First-principles data

Q: What does r2SCAN give for Yb2Au3Al5 (space group Cmc21)?
A: The incompressibility is 96 GPa.

Q: What does Boltzmann equation in r2SCAN give for Li2Si2O5 (LS2) (space group Aem2)?
A: The fractional contribution of intermode tunnelling to κph at T = 300 K from the phonon Boltzmann equation in r2SCAN is 4.32 %, the ratio of the largest to the smallest principal lattice thermal conductivity at 300 K calculated with r2SCAN is 1.6, the lattice thermal conductivity along the least conductive direction at 300 K (r2SCAN) is 9.04 W m⁻¹ K⁻¹, the mean fractional phonon linewidth ⟨Γ/ω⟩ at T = 300 K from r²SCAN is 1.3 % and the BTE-calculated mean phonon thermal conductivity κph at 300 K using the r²SCAN functional is 11.37 W m⁻¹ K⁻¹.

Task: estimate the r2SCAN+rVV10 result for Hg5SeS4 (space group P3m1).
Answer: magnetic moment 0.00 μ_B/atom

Task: estimate the r2SCAN+rVV10 result for the (130) face of CsPrZnSeS2 (space group Cmcm).
Answer: surface energy σ 0.43 J/m^2

Q: What does PBEsol give for the (10-11) face of TiWN2 (space group P63/mmc)?
A: The vacuum work function is 3.17 eV.

As measured, GeS (orthorhombic (GeS-type, Pnma)) has an ionisation energy of 5.7 eV (photoemission).
Task: estimate the r2SCAN+D4 result for the (100) surface of orthorhombic GeS (space group Pnma).
Answer: ionization potential 5.46 eV

Q: What does DD-RSH-CAM give for Mg3Al3N5 (space group R3m)?
A: The computed bandgap energy is 4.10 eV.

In the lab, SrTiO3 (Pm-3m) shows a formation enthalpy of -3.4666 eV/atom (298 K).
Q: What does r2SCANh give for cubic strontium titanium trioxide (space group Pm-3m)?
A: The E_f is -3.48 eV atom⁻¹.

Experimentally, NiGa2S4 (P-3m1) has a smallest direct gap of 1.71 eV (0 K, direct absorption edge against temperature).
Q: What does HSE06 give for NiGa2S4 (nickel thiogallate) (space group P-3m1)?
A: The computed minimum direct energy gap is 2.09 eV.

Q: What does HSE06, harmonic give for Ba4SrFeOs2O12 (space group C2/m)?
A: The ZPE (HSE06) is 54.2 meV/atom, the lowest phonon frequency at cell-doubling wavevectors (HSE06, negative if imaginary) is 30 cm⁻¹, the highest phonon wavenumber from the HSE06 hybrid functional is 831 cm⁻¹, the average force constant of strontium (HSE06) is 158 N/m and the Sr phonon band center from HSE06 is 164 cm⁻¹.

Q: What does HSE06 give for CuBe6AlSe8 (space group P-42m)?
A: The mean atomic volume is 18.2 A^3/atom.

Q: What does r2SCAN give for TlBa3N3 (space group P63/m)?
A: The mass density is 6.41 g/cm3, the formation energy with respect to competing phases is 300 meV/atom and the E_coh is 3.55 eV atom⁻¹.

Q: What does HSE06 give for Ge3Si (space group P-4m2)?
A: The mean atomic volume is 22.1 A^3/atom.

In the lab, HfSiO4 (I41/amd) shows a thermal conductivity of 13.3 W/(m K) (polycrystal, 97.6% dense, 303 K, laser flash and hot disk).
Task: estimate the r2SCAN result for zircon-type hafnium(IV) silicate (temperature: 300).
Answer: lattice thermal conductivity along the most conductive direction at 300 K (BTE, r2SCAN) 22.25 W m⁻¹ K⁻¹, directionally averaged lattice thermal conductivity κl at 300 K for a monoisotopic composition (Peierls–Boltzmann equation, r2SCAN) 20.44 W m⁻¹ K⁻¹, τ_4ph⁻¹/τ_tot⁻¹ for heat-carrying modes (r2SCAN-BTE, T = 300 K) 3.2 %, mean free path above which phonons carry half of the heat at 300 K (Boltzmann transport, r²SCAN) 88.9 nm, lattice thermal conductivity κa at 300 K from r2SCAN BTE calculations 19.32 W m⁻¹ K⁻¹ and κ_lat,b (300 K, BTE, r2SCAN) 19.32 W m⁻¹ K⁻¹

Task: estimate the HSE06 with independent particles, at long wavelengths result for Cd2TaNbO6 (space group P3) (wavelength: 589).
Answer: long-wavelength refractive index (HSE06-IPA) 2.02 and Δn(ω→0) (IPA on HSE06 bands) 0.066

As measured, HgCd4Te5 (alloy, F-43m) has a band gap of 1.05 eV (300 K, optical transmission).
Task: estimate the HSE06+D3 result for HgCd4Te5 (space group R3m).
Answer: computed bandgap energy 1.13 eV

Task: estimate the r2SCAN result for the (11-21) face of MgZn2O3 (space group P3m1).
Answer: surface energy σ 1.47 J/m^2

Task: estimate the r2SCAN+U, with HSE06's ε∞ result for calcite-type iron(III) borate (space group R-3c).
Answer: total (electronic + ionic) dielectric constant 13.9

Q: What does PBEsol, with HSE06's band energies give for NaB3C (space group Pnma) (carriers: electrons)?
A: The electron mobility weighted by the density-of-states effective mass to the power 3/2 is 290 cm²/(V s), the electron transport lifetime τtr is 27 fs, the n-type Seebeck coefficient magnitude predicted by that model for 10¹⁸ carriers/cm³ is 550 uV/K and the HSE06 electron DOS effective mass is 2.40 m_0.

Q: What does r2SCAN give for CoPtSi (space group F-43m)?
A: The modulus of rigidity is 81 GPa and the E-modulus is 209 GPa.

Q: What does r2SCAN give for Ba6SrYb2Al6O18 (space group Pnnm)?
A: The mean free path above which phonons carry half of the heat at 600 K (Boltzmann transport, r²SCAN) is 13.8 nm and the τ_4ph⁻¹/τ_tot⁻¹ for heat-carrying modes (r2SCAN-BTE, T = 600 K) is 14.0 %.

Task: estimate the r2SCAN+rVV10 result for MgHf3S6 (space group C2/m).
Answer: mass density 6.15 g/cm3, formation energy with respect to competing phases 27 meV/atom, E_coh 5.79 eV atom⁻¹ and total DOS at the Fermi energy 0.33 per eV per atom

Task: estimate the r2SCAN+rVV10 result for Sr3PbTe4 (space group Pm-3m).
Answer: computed bandgap energy 1.66 eV

Q: What does r2SCAN+U give for MgNiMnF6 (space group Pna21)?
A: The mean free path at which the normalized cumulative κph reaches 0.5 at 300 K in r²SCAN+U BTE calculations is 32.6 nm and the four-phonon contribution to the total scattering rate of heat-carrying phonons at 300 K (BTE, r2SCAN+U) is 5.6 %.